RbBiSTe in R3m, no. 160 by r²SCAN (remark: without LO-TO splitting) => top zone-centre optical mode 206 cm⁻¹
CrIr3 in Pm-3m, no. 221 by HSE (remark: doubtful) => volume 13.9 Å³ per atom
GdScO3 in Pnma, no. 62, ε_[100] = +3%, uniaxial by SevenNet-l3i5 (machine-learned potential) (remark: without LO-TO splitting) => top zone-centre optical mode 620 cm⁻¹ [expt.: unstrained GdScO3 (Pnma): highest zone-centre phonon 669 cm⁻¹ (single crystal, polarized Raman scattering at room temperature)]
Pt2Si in I4/mmm by r²SCAN => near-Fermi-level density of states (DOS, window half-width ≈ 0.2 eV) 0.237 states/eV per atom, mean magnitude of the group velocity on the Fermi surface 11.16 10⁵ m/s, ħω_p (directional average) 7.363 eV, free-carrier plasma energy in the ab plane 6.166 eV, c-axis unscreened plasma energy 9.306 eV, direction-averaged ρλ 11.01 10⁻¹⁶ Ω m²
SrPbBr2Cl2 in P-4m2 by r2SCAN+rVV10 (remark: doubtful: the cell and its end members may not have kept one structure) => mixing enthalpy with respect to P4/mmm SrPbCl4 and P4/mmm SrPbBr4 10.12 meV atom⁻¹
ScSBr in C2/m, no. 12 by rVV10 => volume 28.0 Å³ per atom
H in P6_3/mmc, no. 194, under 2 GPa by HSE06+D3 (remark: doubtful: two programs disagree under rVV10) => a 2.804 angstrom, unit-cell parameter c 4.455 angstrom, relative volume change -29.07 %
Cd2Pb2P3Sb in C2 by HSE => volume 29.1 Å³ per atom
RbLiMgS2 in I-4m2 by MACE-MPA-0+D3(BJ) (machine-learned potential) => ΔHf -1.47 eV/atom
Ti5Co in Cmmm, no. 65 by r²SCAN => density ρ 5.279 g/cm^3, mean NN distance 2.609 angstrom, a 4.456 angstrom, length of lattice vector b 13.71 angstrom, unit-cell parameter c 3.071 angstrom, average Co-site bond length (8 nearest neighbors) 2.593 angstrom
TaNb3 in Cmcm, no. 63 by r²SCAN => dimensionless electron–phonon coupling λel-ph 1.361, 300 K electron mean free path 2.279 nm
damiaoite (PtIn2), +2.25% strain along [110], no Poisson relaxation by SCAN+rVV10 => near-Fermi-level density of states (DOS, window half-width ≈ 0.2 eV) 0.364 states/eV per atom, mean magnitude of the group velocity on the Fermi surface 11.64 10⁵ m/s, E_strained − E_unstrained 4.806 meV atom⁻¹, σ_uniaxial (tensile > 0) 4.023 GPa
MgCuPdZn in F-43m, no. 216 by r2SCAN-L => volume 14.5 Å³ per atom
Ge4RuP4 in P1, no. 1, (001) in-plane biaxial strain of +3%, no out-of-plane cell relaxation by HSE => calculated minimum vertical band gap 1.833 eV, E_strained − E_unstrained 26.56 meV atom⁻¹, direction-averaged in-plane stress σip (positive for tension) 7.335 GPa
Nb2PtAu in P4/mmm, no. 123 by r²SCAN => phonon-induced electrical resistivity parallel to the basal plane at 300 K 13.35 μΩ·cm, phonon-limited electrical resistivity ρc at 300 K 17.67 μΩ·cm, dimensionless electron–phonon coupling λel-ph 0.481, 300 K electron mean free path 7.232 nm
Ti3W3Si4 in Amm2, no. 38 by r²SCAN => ΔHf -0.54 eV/atom